Calculations on RbInS$_{2}$ in C2/c with BLYP yield a formation energy of -1.02 eV per atom.

With r²SCAN, we obtain for A15 Cr3Ga in Pm-3n an average volume per atom of 14.3 Å3/atom. Experiment gives it a volume of 12.58 Å³/atom (diffraction).

Calculations on YAlO$_{3}$ in Pnma with RPBE yield a lattice parameter along the a axis of 5.431 angstrom, a unit cell dimension b of 7.505 angstrom and a length of lattice vector c of 5.252 angstrom. In the lab, YAlO3 (Pnma) shows a = 5.329, b = 7.37, c = 5.178 Å (single crystal, single-crystal X-ray diffraction, on the paper's own axes).

With BEEF-vdW, we obtain for LiBaB9O15 in R-3c an average volume per atom of 11.9 Å3/atom. In the lab, it shows a volume of 11.43 Å³/atom (diffraction).

With SCAN, we obtain for C54 TiSi$_{2}$ an average volume per atom of 13.9 Å3/atom. When it is measured, the volume is 14.14 Å³/atom (diffraction).

With PBE, we obtain for CsCl-type LaMg a formation energy of -0.12 eV per atom. As measured, it has a formation enthalpy of -5.7 kcal/mol, or -0.124 eV/atom (298 K).

With HSE06, we obtain for elpasolite Cs$_{2}$AgBiBr$_{6}$ a calculated VBM–CBM gap of 2.21 eV. In experiments on it, the band gap is 2.3 eV (cubic double perovskite, powder, UV-Vis absorption).

With CAM-B3LYP, we obtain for Gd3Ga5O12 in Ia-3d (on the r2SCAN structure) a calculated minimum direct band gap of 8.34 eV. In experiments on Gd3Ga5O12 (Ia-3d), the band gap is 5.7 eV (garnet, 298 K).

With r2SCAN+rVV10, we obtain for tetragonal BiOBr a formation energy of -1.29 eV per atom. As measured, BiOBr (P4/nmm) has a formation enthalpy of -297 kJ/mol.

Calculations on ZnAl$_{2}$O$_{4}$ spinel with vdW-DF3-opt2 yield a calculated VBM–CBM gap of 4.01 eV.

With revTPSS, we obtain for RhGe in Pnma an average volume per atom of 14.7 Å3/atom. Experiment gives it a volume of 15.01 Å³/atom (diffraction).

Calculations on EuCdGeSe$_{4}$ in Ama2 with r²SCAN yield a lattice parameter along the a axis of 10.746 angstrom, a unit cell dimension b of 10.637 angstrom and a length of lattice vector c of 6.718 angstrom. As measured, it has a = 10.752, b = 10.627, c = 6.674 Å (293 K, X-ray diffraction, on the paper's own axes).

With RPBE, we obtain for CuAl2-type Zr$_{2}$Ni a lattice parameter along the a axis of 6.550 angstrom and a length of lattice vector c of 5.292 angstrom. Measurements on it find a = 6.49, c = 5.27 Å (CuAl2 type).

Calculations on zinc-blende AlP in F-43m with r²SCAN (remark: of the electrons alone, at long wavelengths) yield a refractive index (RI) of 2.69. In experiments on it, the refractive index is 3 (zincblende, 298 K).

Calculations on rock-salt YbS in Fm-3m with PBEsol yield a G$_{iso}$ of 57.4 GPa, an isotropic Young's modulus of 136 GPa, an orientation-averaged Poisson's ratio of 0.185, a C11 of 196 GPa, a C12 of 10.0 GPa and a C13 of 10.0 GPa.

With r2SCAN+rVV10, we obtain for CoP$_{3}$ in Im-3 a G$_{iso}$ of 132 GPa, an isotropic Young's modulus of 311 GPa, an orientation-averaged Poisson's ratio of 0.179, a C11 of 350 GPa, a C12 of 67.4 GPa and a C13 of 67.4 GPa.